Hg2MgSTe2 (space group I-4m2, No. 119), -1% biaxial strain in the (110) plane by PET-OMat-S (machine-learned potential) => strain energy per atom 0.688 meV atom⁻¹, average of the two in-plane principal stresses (tension taken as positive) -0.341 GPa
BPRu2Sc (space group Cmcm, No. 63) by MACE-MPA-0 (machine-learned potential) => formation energy -0.62 eV atom⁻¹
AgAsKLi (space group R3m, No. 160) by hybrid DFT (HSE06) (remark: doubtful: it includes the strain energy of another functional's geometry) => formation energy -0.46 eV atom⁻¹
CdMg3O6Sn (space group R3m, No. 160) by PET-OMat-S (machine-learned potential) => elastic stiffness c44 21.63 GPa, ν_VRH 0.380, isotropic aggregate VP 5.620 km s⁻¹, polycrystalline transverse sound velocity 2.475 km s⁻¹, elastic Debye temperature θD 346.7 K
Ta2SnO6 (space group C2/c), -3% biaxial strain in the (010) plane by DFT (PBEsol) => average volume per atom 12.4 Å³ per atom; vs expt.: unstrained Ta2SnO6 (Cc): volume = 12.85 Å³/atom (diffraction)
BaNa6Sb (space group R-3m, No. 166) by DFT (PBEsol) => average volume per atom 36.2 Å³ per atom
cubic double perovskite Ba2NbO6Y, +2.4% biaxial strain in the (001) plane by DFT (r2SCAN) => strain energy per atom 15.86 meV atom⁻¹, average of the two in-plane principal stresses (tension taken as positive) 6.944 GPa
HgCd3Se3Te (space group P3m1) by HISS => calculated band gap 0.76 eV
CCdFKO3 (space group P-6m2, No. 187) by DFT (PBEsol) => formation energy -1.77 eV atom⁻¹
Au3CuNi2Pt6Rh4 (space group P1, No. 1) by DFT (PBEsol) => formation energy 0.05 eV atom⁻¹
Al5Co (space group P-3m1, No. 164) by WC => calculated band gap 0.00 eV
Ge2MgO5 (space group P-1, No. 2) by GW (G₀W₀@HSE06) => calculated smallest direct gap 5.840 eV
Cu2Te3 (space group R-3m, No. 166) by HSE06+D3(BJ) => formation energy 0.01 eV atom⁻¹
As2SSe2 (space group C2/m, No. 12), at 0.5 GPa by vdW-DF-cx => average volume per atom 22.9 Å³ per atom
CsS2Y (space group P6_3/mmc, No. 194) by DFT (r2SCAN) => Hill shear modulus 26.92 GPa, Young's modulus (Voigt–Reuss–Hill average) 67.30 GPa, elastic stiffness c11 82.16 GPa, elastic stiffness c12 27.21 GPa, elastic stiffness c13 24.12 GPa
Lu3MnFeSb3O14 (space group R-3m) by hybrid DFT (HSE06) (remark: not the ground state) => total magnetic moment per atom 0.41 Bohr magnetons per atom
TaNi6Cd (space group P4/mmm), -1% biaxial strain in the (001) plane by DFT (r2SCAN) => a-axis lattice constant 3.630 Å, cell parameter along the c axis 7.389 Å, mass per unit volume 11.01 g/cm3, mean NN distance 2.547 Å, minimum distance from Ni to its nearest neighbors 2.540 Å, maximum distance from Ni to its first-shell neighbors 2.640 Å
HfO4Sn (space group Pm, No. 6) by QSGW (remark: doubtful: the cells may differ in a second way, such as a distortion that only some of them made, so their differences needn't come from the stated change) => calculated smallest direct gap 4.805 eV
AcLi2NaP2 (space group P-3m1, No. 164), +0.8% uniaxial strain along [0001] by DFT (PBEsol) => calculated smallest direct gap 1.103 eV
Ba2Zn7Al (space group P-4m2) by vdW-DF3-opt2 => DOS within ~0.2 eV of EF 0.641 states/eV per atom
Hg6S3SeTe2 (space group Cm) by DFT (PBEsol) => formation energy -0.13 eV atom⁻¹
Cu4SSb4Se3Te4 (space group Pm, No. 6), -1% biaxial strain in the (001) plane by r2SCAN+D3(BJ) (remark: doubtful) => directionally averaged hole effective mass (harmonic mean) 0.394 m0
β-acetonitrile (C2H3N) (space group Cmc2_1, No. 36), +4.5% uniaxial strain along [010], other dimensions held by DFT-LDA => calculated smallest direct gap 6.687 eV
FeGaRu (space group P1, No. 1) by DFT (r2SCAN) => calculated band gap 0.00 eV
As7BiS12 (space group Pm, No. 6), -1.6% biaxial strain in the (010) plane by B3PW91 => calculated band gap 2.00 eV
In3Ga2Sb5 (space group C2/m) by TM => DOS within ~0.2 eV of EF 0.593 states/eV per atom
SnTe (space group I4/mmm, No. 139), on the lattice of PbTe by hybrid DFT (HSE06) => calculated smallest direct gap 1.042 eV; vs expt.: unstrained SnTe (Fm-3m): band gap = 0.18 eV
Co3CuAl2 (space group P3m1), at 1.5 GPa by DFT (PBEsol) => dilatation ΔV/V -0.893 %
Ge3Pu (space group P4/mmm, No. 123) by DFT (PBEsol) => formation energy -0.58 eV atom⁻¹
AsBr2Ca4Sb (space group I-4m2, No. 119) by DFT (PBEsol) => elastic stiffness c33 37.32 GPa, elastic stiffness c44 16.33 GPa, ν_VRH 0.238, isotropic aggregate VP 3.999 km s⁻¹, polycrystalline transverse sound velocity 2.345 km s⁻¹, elastic Debye temperature θD 252.8 K
CMgN2 (space group R-3m, No. 166), -3% uniaxial strain along [0001] by DFT (r2SCAN) => average volume per atom 10.7 Å³ per atom
ClSbTe, 2D form by DFT (PBEsol) (remark: doubtful) => IP 5.50 eV